Calculated properties

Mn2CO (space group R-3m) | DFT (LDA) | net magnetization: 1.27 μ_B/atom
palladium chromium oxide (PdCrO2) (space group C2/m), biaxially strained by +2% in the (001) plane | TPSS | net magnetization: 0.00 μ_B/atom
Ni-Fe compound NiFe (space group Pm-3m), at the lattice parameters of NiZn | DFT (LDA) | net magnetization: 1.73 μ_B/atom [observed: unstrained Fe0.5Ni0.5 (alloy, Fm-3m): saturation moment per atom = 1.69 μB (experimental value quoted from Swartzendruber et al.)]
strontium calcium manganese oxide (SrCaMn2O5) (space group Pmmm) | revPBE | net magnetization: 0.76 μ_B/atom
lead manganese niobium oxide (Pb2MnNbO6) (space group P2_1/m) | DFT (r2SCAN) | net magnetization: 0.40 μ_B/atom
CrVO3 (space group R3c) | PBE+U | net magnetization: 0.20 μ_B/atom
silver indium vanadium oxide (AgInV2O6) (space group P4/mmm), under 4 GPa | DFT-PBEsol (remark: doubtful) | net magnetization: 0.06 μ_B/atom
rubidium nickel fluoride (RbNi2F6) (space group C2/c) | DFT (r2SCAN) | net magnetization: 0.00 μ_B/atom
Co (space group Fd-3m) | DFT-PBEsol | net magnetization: 1.73 μ_B/atom [observed: Co (P63/mmc): saturation moment per atom = 1.716 μB (extrapolated to 0 K)]
Ru-Pt compound Ru7Pt (space group Im-3m) | LDA (VWN) | net magnetization: 0.00 μ_B/atom
Ta-Fe compound TaFe2 (space group Fd-3m), at the lattice parameters of ZrFe2 | revPBE | net magnetization: 1.13 μ_B/atom
oxyvanite (trivanadium pentoxide), biaxially strained by -1% in the (001) plane | DFT (LDA) | net magnetization: 0.56 μ_B/atom
TiPbCSn (space group P3m1) | DFT-PBEsol (remark: doubtful) | net magnetization: 0.18 μ_B/atom
barium iron antimonide (Ba3FeSb3) (space group Cmce) | DFT-PBE | net magnetization: 0.00 μ_B/atom
TiTaO4 (space group I-4m2) | LAK | net magnetization: 0.14 μ_B/atom
MnIn2TiO6 (space group P-6m2) | revPBE | net magnetization: 0.40 μ_B/atom
Ba2FeSnO6 (space group Fm-3m) | DFT-PBEsol | net magnetization: 0.40 μ_B/atom
K2CoAlF7 (space group Imma) | DFT (r2SCAN) | net magnetization: 0.00 μ_B/atom
FePt2Ni (space group P4/mmm) | WC | net magnetization: 0.99 μ_B/atom
Mn-Ir-Al-Sn compound Mn3IrAl3Sn (space group P-6m2), biaxially strained by -0.8% in the (0001) plane | DFT (LDA) | net magnetization: 0.64 μ_B/atom
Sr2Mn2O5 (space group Pbam) | PBE+U | net magnetization: 0.89 μ_B/atom
chromium arsenide (Cr2As) (space group P4/nmm), biaxially strained by -1% in the (001) plane | DFT (LDA) | net magnetization: 0.00 μ_B/atom
Na4CoP2O8 (space group P-1) | PBE+U | net magnetization: 0.20 μ_B/atom
hexagonal MnPtGa (space group P6_3/mmc) | DFT (r2SCAN) | net magnetization: 1.36 μ_B/atom [observed: saturation moment per atom = 1.1 μB (single crystal, 2 K, SQUID-VSM magnetometry)]